How well do first-principles methods describe I-Cu2WS4 (I-42m)?

Lattice constant a
- calculated, rev-vdW-DF2: 5.417 Å
- calculated, r2SCAN+D3(BJ): 5.395 Å
- calculated, PBE+D3(BJ): 5.395 Å
- calculated, r2SCAN+rVV10: 5.393 Å
- lab: 5.444 Å (powder XRD)

Band gap
- calculated, r2SCANh: 2.37 eV
- calculated, HSE06 hybrid DFT: 2.34 eV
- calculated, DD-r2SCANH: 2.61 eV
- calculated, PBE+D3(BJ): 1.40 eV
- calculated, rVV10: 1.40 eV
- calculated, r2SCAN meta-GGA: 1.73 eV
- calculated, HSEsol: 0.56 eV
- calculated, TASK: 1.90 eV
- calculated, vdW-DF3-opt1: 1.39 eV
- calculated, DFT (PBE): 1.38 eV
- calculated, an optimally tuned hybrid with spin-orbit coupling: 2.56 eV
- calculated, DFT-LDA: 1.33 eV
- calculated, HSE12: 2.62 eV
- calculated, r2SCAN-L: 1.56 eV
- lab: 2.1 eV (optical gap, roughly, at an unstated temperature, by diffuse reflectance, on a powder)

Lattice constant c
- calculated, r2SCAN+D3(BJ): 10.05 Å
- calculated, PBE+D3(BJ): 9.812 Å
- calculated, r2SCAN+rVV10: 10.12 Å
- calculated, rev-vdW-DF2: 10.09 Å
- lab: 10.069 Å (powder XRD)